Computed values

[r²SCAN+rVV10] VPtSbS6 (P312): formation energy = -0.56 eV atom⁻¹
[r²SCAN+rVV10] V2O5 (C2/m): calculated band gap = 0.44 eV [measured: V2O5 (orthorhombic Pmmn): optical gap 2.11 eV (powder, 300 K, UV-vis diffuse reflectance)]
[r²SCAN+rVV10] MoV2Se6 (P3m1): calculated band gap = 0.11 eV
[r2SCAN] Ni2CuTe4 (Fd-3m): volume = 22.5 A^3/atom